Calculated properties

[PBEsol] rocksalt niobium(IV) carbide(001) surface, d_slab = 8.9 Å: work function φ = 3.7 eV [experiment: NbC (Fm-3m): work function = 4.1 eV]
[PBEsol] Zn5S3SeTe in Imm2: shear modulus (VRH average) = 29.56 GPa, Hill Young's modulus EH = 77.10 GPa, Poisson's ratio (Hill) = 0.304, polycrystalline longitudinal sound velocity = 4.644 km s⁻¹, polycrystalline shear wave velocity = 2.463 km s⁻¹
[vdW-DF] RuGe (ruthenium germanide) in Pm-3m, neutral vacancy on the Ru sublattice (V_Ru), Ru-rich case, periodic cell with 32 atoms (remark: doubtful: it includes the strain energy of another functional's geometry): ΔEf = 0.4 eV
[SCAN] WMo6C7 (tungsten molybdenum carbide) in P-6m2, substitutional vanadium on the Mo site (site 1 of 3), V doping level: 5.56%: near-Fermi-level density of states (DOS, window half-width ≈ 0.4 eV) = 0.231 states/eV per atom
[SevenNet-l3i5 (machine-learned potential)] CdInGaO4 (cadmium indium gallium oxide) in Imma, substitutional N on the O site (N_O) (next to 1 Cd, 1 Ga and 2 In), 1 out of 16: substitutional energy = 4.5 eV
[PET-MAD-S 1.6 (machine-learned potential)] ordered Zr0.5Ti0.5GeSi in C2 (remark: without LO-TO splitting): maximum zone-center phonon frequency (no LO-TO splitting) = 367 cm-1
[HSE06] ordered PbS0.8Se0.2 in C2/m, neutral vacancy on the Pb sublattice (V_Pb) (next to 4 S and 2 Se), supercell of 30 atoms: computed largest eigenvalue gap in the neighborhood of the Fermi level = 1.154 eV, computed energy gap between occupied and unoccupied states = 0.000 eV
[MACE-MPA-0 (machine-learned potential)] ZrVSe4 (zirconium vanadium selenide) in Pc: bulk modulus B = 39 GPa
[MACE-MPA-0+D3(BJ) (machine-learned potential)] ThTe2I2 in C2/m, neutral vacancy on the Te sublattice (V_Te) (site 2 of 2), 30-atom supercell, referenced to the pure elements: ΔEf = 0.8 eV
[MACE-MPA-0+D3(BJ) (machine-learned potential)] CdZnSnO4 (cadmium zinc tin oxide) in Pmc2_1 (remark: doubtful: it relaxed to a cell whose proportions differ from the given one's by over 8%): ΔEf = -1.6 eV per atom
[r2SCAN] MgGeBr6 in R3, sheet, 1 layer (remark: doubtful): mh* (harmonic average over directions) = 0.967 mₑ
[PBE] ScNbRu2Si2 in Pmn21: ΔEf = -0.8 eV per atom
[revPBE] ordered Sn0.5Ge0.25Si0.25(010) surface in Cm, d_slab = 5.5 Å: computed band gap = 0.0 eV
[TPSS] intermetallic RuRh in R-3m, neutral vacancy on the Ru sublattice (V_Ru), Ru-rich case, periodic cell with 32 atoms (remark: doubtful: it includes the strain energy of another functional's geometry): ΔEf = 2.5 eV
[r2SCAN+rVV10] La2ScFeO6 (lanthanum scandium iron oxide) in P-6m2 (remark: not the ground state): largest single-site spin moment (m_max) = 3.691 Bohr magnetons
[optB88-vdW] Ta2NbN3 (tantalum niobium nitride) in P-62m, (10-10) facet, d_slab = 18.0 Å: work function φ = 4.6 eV
[MACE-MPA-0 (machine-learned potential)] Co2HfSi2 (cobalt hafnium silicide) in I4/mmm, (100) facet, d_slab = 7.4 Å: surface energy γ = 2.4 J m⁻²
[PBE0@PBE] Ba4H3FCl4 in I-42m: computed band gap = 5.6 eV
[SevenNet-0 (machine-learned potential)] ordered In0.5Ga0.5Se0.5Te0.5 in P-6m2, substitutional Si on the Ga site (Si_Ga), ε_biaxial = -0.5%, strain plane (0001) in the ordered-cell basis, doping level 1/8 (remark: doubtful: it includes the strain energy of another functional's geometry): substitutional energy = 0.6 eV
[PBE] CoAg in R-3m, (11-20) surface, 4.1 Å film: surface energy γ = 1.2 J m⁻²
[PBE] Ga2Sc2SiO8 in C2/m, neutral Ga on the Sc site (Ga_Sc), 39-atom supercell, referenced to the pure elements (remark: doubtful: it includes the strain energy of another functional's geometry): ΔEf = 3.9 eV
[HSEsol] Sn2GeSe6, sheet: VBM depth below vacuum = 6.3 eV
[r2SCAN] B2 ruthenium monoaluminide(110) surface, d_slab = 4.2 Å: surface energy γ = 2.6 J m⁻²
[rev-vdW-DF2] chromium phosphorus tetrasulfide in C2/m, free-standing 2D crystal, layer number N = 1: energy of cleavage = 0.3 J m⁻²
[PW91] La2Si3O9 in P6_3/m, neutral native O interstitial (O_i), 28-atom supercell, referenced to the pure elements (remark: doubtful: it includes the strain energy of another functional's geometry): ΔEf = 1.5 eV
[PBE] NbMoReS6 (niobium molybdenum rhenium sulfide) in Cm (remark: doubtful: it includes the strain energy of another functional's geometry): ΔEf = -0.9 eV per atom
[HSE06@PBE] matlockite-type PbFBr(100) surface, d_slab = 4.1 Å: EA = 3.1 eV
[PBE] GaAl5N6 in Cm, Ge substituting for Al (site 2 of 5), 1 in 10: substitutional energy = 4.6 eV
[HSE06] Ga3PSb2 in I-4m2, (100) surface, 4.2 Å film: VBM depth below vacuum = 5.1 eV
[PBEsol] Ba3MgNb2O9 in P-3m1, neutral Ba vacancy (site 1 of 2), 30-atom cell: total magnetic moment per cell = 1.996 Bohr magnetons, largest single-site spin moment (m_max) = 0.211 Bohr magnetons
[PBE] tin(IV) sulfide in I4_1/amd, substitutional Br on the S site (Br_S), 1 out of 16: cell parameter a = 7.502 angstrom, lattice parameter c = 10.62 angstrom, average nearest-neighbor distance at the 3-coordinate dopant site = 2.925 angstrom, ΔV/V (per-atom volumes) = 1.864 %
[PBE] monoclinic zirconium oxide, substitutional Cl on the O site (Cl_O) (4-fold site), 1 out of 16: substitutional energy = 5.1 eV